DFT results

Compound & Space group & Case & Method & V/N [Å³ per atom] & experiment \\
\hline
SnTi2Ba3O9 & P4/mmm & - & DFT-PBEsol & 13.1 & - \\
CsCl-type ScMg & - & - & DFT (r2SCAN) & 23.3 & - \\
wurtzite CdS & P63mc & +2% uniaxial strain along [11-20] & Stillinger-Weber (force field) & 25.1 & unstrained CdS (P63mc): volume = 25.12 Å³/atom (diffraction) \\
ilmenite NaSbO3 & - & +1.2% (0001) biaxial strain & DFT-PBE & 13.9 & unstrained NaSbO3 (R-3): volume = 12.92 Å³/atom (diffraction) \\
Al2YSi2 & P-3m1 & - & SevenNet-l3i5 (machine-learned potential) & 20.2 & volume = 20.06 Å³/atom (diffraction) \\
TiZrHfN3 & Imm2 & - & PET-MAD-S 1.6 (machine-learned potential) & 11.2 & - \\
NbErO4 & I-4m2 & - & DFT-PBEsol & 14.4 & - \\
Al8P2Bi3Sb3 & P3m1 & - & MACE-MPA-0 (machine-learned potential) & 28.6 & - \\